Relaxed structures from a DFT study of AlAs (F-43m) with S on 1.56% of the As sites (3.4×10²⁰ cm⁻³); periodic array of neutral dopants, at the undoped r2SCAN lattice

They can include metastable forms, forms that only their symmetry keeps from distorting, and reference structures, such as a clean host or a free molecule. Many lattices were held, and may come from another functional.

A doped cell (64 Al, 63 As and 1 S atoms), relaxed in r2SCAN on the undoped crystal's lattice:
128
Lattice="0 11.3574 11.3574 11.3574 0 11.3574 11.3574 11.3574 0" pbc="T T T"
As 1.43 1.407 1.407
As 4.26 4.259 1.421
As 7.098 7.097 1.421
As 9.951 9.928 1.407
Al 5.679 2.839 2.839
Al 8.518 5.679 2.839
Al 11.358 8.519 2.851
Al 14.196 11.357 2.851
As 4.26 1.421 4.259
As 1.421 4.259 4.259
As 7.098 4.259 4.259
As 4.26 7.097 4.259
As 9.937 7.097 4.259
As 7.098 9.936 4.259
As 12.777 9.938 4.263
As 9.939 12.776 4.258
Al 8.518 2.839 5.679
Al 5.679 5.679 5.679
Al 11.359 5.681 5.681
Al 8.52 8.519 5.681
Al 14.198 8.517 5.683
Al 11.356 11.359 5.683
Al 17.034 11.356 5.681
Al 8.517 14.198 5.678
Al 14.195 14.194 5.681
As 7.098 1.421 7.097
As 4.26 4.259 7.097
As 9.937 4.259 7.097
As 1.43 7.111 7.111
As 7.098 7.097 7.097
As 12.777 7.099 7.099
As 4.246 9.928 7.111
As 9.938 9.938 7.099
As 15.616 9.938 7.099
As 7.098 12.776 7.1
As 12.777 12.776 7.099
As 9.939 15.617 7.1
Al 11.358 2.851 8.519
Al 8.52 5.681 8.519
Al 14.198 5.683 8.517
Al 5.69 8.519 8.519
Al 11.358 8.519 8.519
Al 17.032 8.517 8.517
Al 8.522 11.359 8.517
Al 14.196 11.357 8.519
Al 19.864 11.357 8.519
Al 11.356 14.193 8.517
Al 17.034 14.194 8.519
Al 14.196 17.025 8.519
As 9.951 1.407 9.928
As 7.098 4.259 9.936
As 12.777 4.263 9.938
As 4.246 7.111 9.928
As 9.938 7.099 9.938
As 15.616 7.099 9.938
S 1.42 9.938 9.938
As 7.102 9.938 9.938
As 12.777 9.938 9.938
As 18.452 9.938 9.938
As 4.246 12.764 9.948
As 9.938 12.776 9.938
As 15.616 12.776 9.938
As 7.098 15.616 9.939
As 12.777 15.612 9.938
As 9.951 18.469 9.948
Al 14.196 2.851 11.357
Al 11.356 5.683 11.359
Al 17.034 5.681 11.356
Al 8.522 8.517 11.359
Al 14.196 8.519 11.357
Al 19.864 8.519 11.357
Al 5.69 11.357 11.357
Al 11.358 11.357 11.357
Al 17.032 11.359 11.359
Al 22.705 11.367 11.367
Al 8.52 14.194 11.356
Al 14.198 14.193 11.359
Al 19.879 14.193 11.364
Al 11.358 17.025 11.357
Al 17.033 17.04 11.364
Al 14.206 19.866 11.367
As 9.939 4.258 12.776
As 7.098 7.1 12.776
As 12.777 7.099 12.776
As 4.246 9.948 12.764
As 9.938 9.938 12.776
As 15.616 9.938 12.776
As 7.098 12.778 12.778
As 12.777 12.776 12.776
As 18.456 12.776 12.776
As 9.937 15.616 12.778
As 15.615 15.617 12.776
As 12.767 18.469 12.764
Al 8.517 5.678 14.198
Al 14.195 5.681 14.194
Al 11.356 8.517 14.193
Al 17.034 8.519 14.194
Al 8.52 11.356 14.194
Al 14.198 11.359 14.193
Al 19.879 11.364 14.193
Al 11.359 14.194 14.194
Al 17.037 14.198 14.198
Al 22.708 14.193 14.193
Al 14.203 17.04 14.193
Al 17.033 19.869 14.193
As 9.939 7.1 15.617
As 7.098 9.939 15.616
As 12.777 9.938 15.612
As 9.937 12.778 15.616
As 15.615 12.776 15.617
As 12.776 15.616 15.616
As 18.456 15.616 15.616
As 15.615 18.457 15.616
Al 14.196 8.519 17.025
Al 11.358 11.357 17.025
Al 17.033 11.364 17.04
Al 14.203 14.193 17.04
Al 17.037 17.035 17.035
Al 22.708 17.04 17.04
Al 19.879 19.869 17.04
As 9.951 9.948 18.469
As 12.767 12.764 18.469
As 15.615 15.616 18.457
As 18.456 18.457 18.457
Al 14.206 11.367 19.866
Al 17.033 14.193 19.869
Al 19.879 17.04 19.869
Al 22.705 19.866 19.866
